Formula & Symmetry & System & experiment & Theory & Remark & Volume per atom [Å³ per atom] \\
\hline
orthorhombic SO$_2$ & Aea2 & +0.8% axial strain in the [100] direction & unstrained SO2 (Aea2): volume 18.45 Å³/atom (143 K, diffraction) & r2SCAN+D3(BJ) & doubtful: two programs disagree under rev-vdW-DF2 & 16.9 \\
monoclinic C$_{10}$H$_5$F$_5$Fe & P2$_1$/m & - & volume 10.81 Å³/atom (100 K, diffraction) & rVV10 & - & 10.3 \\
monoclinic PbBi$_2$Te$_2$Se$_2$ & P2/m & +1.5% axial strain in the [100] direction & - & GFN1-xTB (tight binding) & - & 28.0 \\
rhombohedral Si$_7$C$_5$Ge$_2$ & R3m & under 4 GPa pressure & - & LDA & - & 12.4 \\